Computed values

Sr2TaNbN2O4 (space group #103) was studied in SevenNet-0 (machine-learned potential), where its volume equals 13.5 Å³/atom. Ti3V3Ir2 (space group R32) was studied in MACE-MPA-0 (machine-learned potential), where its volume equals 14.3 Å³/atom. ordered Sc2Se1.5Te1.5 (space group #166) ((0001) in-plane biaxial strain of +1.5%) was studied in SevenNet-0+D3(BJ) (machine-learned potential), where its volume equals 25.9 Å³/atom. MgMnTeO6 (space group #149) (pressurized to 4 GPa) was studied in LDA (remark: not the ground state), where its volume equals 10.1 Å³/atom. GeSi5 (space group #13) ((001) in-plane biaxial strain of +1%) was studied in Tersoff (force field), where its volume equals 20.6 Å³/atom. Mg2MoN3 (space group #15) was studied in r2SCAN, where its volume equals 11.7 Å³/atom. Within MACE-MPA-0+D3(BJ) (machine-learned potential), MoO2 (space group R3m) is found to have a volume of 12.7 Å³/atom. Experiment gives MoO2 (P21/c) a volume of 10.83 Å³/atom (diffraction). TiCo4Ir3 (space group #139) (pressurized to 9 GPa) was studied in PBEsol (remark: doubtful: it relaxed to a cell whose proportions differ from the given one's by over 8%), where its volume equals 12.0 Å³/atom. Y4AuZn (space group P4/mmm) was studied in OFR2, where its volume equals 26.0 Å³/atom. MgNi2Al (space group P63/mmc) was studied in MACE-MPA-0 (machine-learned potential), where its volume equals 14.1 Å³/atom. cristobalite-type GeO2 (space group #92) was studied in PBEsol, where its volume equals 14.9 Å³/atom. When GeO2 (P42/mnm) is measured, the volume is 9.20 Å³/atom (diffraction). Within MACE-MPA-0 (machine-learned potential), BaAuZn2Pb (space group #107) is found to have a volume of 26.2 Å³/atom. shandite Co3Sn2S2 was studied in LDA, where its volume equals 14.7 Å³/atom. In the lab, Co3Sn2S2 (R-3m) shows a volume of 15.54 Å³/atom (diffraction). Within r2SCAN, Ti3HfO (space group #221) is found to have a volume of 15.1 Å³/atom. D1a MoNi4 was studied in LDA, where its volume equals 10.9 Å³/atom. When MoNi4 (I4/m) is measured, the volume is 11.66 Å³/atom (diffraction). Within MEAM (force field), W4Ni (space group I4/m) (-1% biaxial strain in the (001) plane) (remark: doubtful: it relaxed to a cell whose proportions differ from the given one's by over 8%) is found to have a volume of 14.6 Å³/atom.